{"compound": "Ba6Se3TeS2", "space_group": "C2/m", "system": "-1% biaxial strain in the (001) plane", "method": "r²SCAN", "theoretical direct band gap [eV]": 2.189}
{"compound": "Cs2Pb2I2Cl3Br", "space_group": "Amm2", "system": "shear strain of +3.6% between the [100] and [001] directions", "method": "HSE06", "theoretical direct band gap [eV]": 2.384, "total energy per atom referenced to zero strain [meV/atom]": 0.801, "tangential stress [GPa]": 0.175}
{"compound": "CdP2", "space_group": "Pna21", "system": "-1.5% uniaxial strain along [010], other dimensions held", "method": "GW (G0W0 from PBE)", "theoretical direct band gap [eV]": 2.397, "experiment": "unstrained CdP2 (P43212): band gap = 2.06 eV (single crystal, 300 K)"}
{"compound": "InGaAl2N4", "space_group": "Amm2", "method": "DD-RSH-CAM", "theoretical direct band gap [eV]": 3.289}
{"compound": "SnPbSi2O8", "space_group": "Cmmm", "method": "HSE06", "theoretical direct band gap [eV]": 2.727}
{"compound": "half-Heusler ZrCoAs", "method": "HSE06", "theoretical direct band gap [eV]": 2.735, "orientationally averaged effective hole mass (harmonic average) [m_e]": 1.072}
{"compound": "Ga3ScO6", "space_group": "R-3", "method": "DSH", "theoretical direct band gap [eV]": 5.702}
{"compound": "Fr2AgAsCl6", "space_group": "Fm-3m", "system": "(001) in-plane biaxial strain of +1.2%", "method": "MS-B86bl", "theoretical direct band gap [eV]": 2.514}
{"compound": "CdIn2SnO6", "space_group": "R3", "method": "HSE06", "theoretical direct band gap [eV]": 2.628}
{"compound": "Ba3STe2", "space_group": "I4/mmm", "method": "WC", "theoretical direct band gap [eV]": 1.621}
{"compound": "Pt2IBr3", "space_group": "P1", "method": "PBEsol", "theoretical direct band gap [eV]": 1.214}
{"compound": "Al3B2As5", "space_group": "Imm2", "system": "(100) in-plane biaxial strain of +3%", "method": "LMBJ", "theoretical direct band gap [eV]": 1.352}
{"compound": "half-Heusler TaRhSn", "method": "HLE17", "theoretical direct band gap [eV]": 0.899}
{"compound": "Li2TlGaS4", "space_group": "I-4", "method": "evGW0@r2SCAN", "theoretical direct band gap [eV]": 3.429}
{"compound": "Sn4SSe2Te", "space_group": "R3m", "method": "mTASK", "theoretical direct band gap [eV]": 0.559}
{"compound": "Ga4Se3S", "space_group": "P63mc", "system": "+2.4% biaxial strain in the (0001) plane, other dimensions held", "method": "HSE06+D3(BJ)", "theoretical direct band gap [eV]": 1.470, "total energy per atom referenced to zero strain [meV/atom]": 11.01, "avg. in-plane stress (+ = tension) [GPa]": 3.046}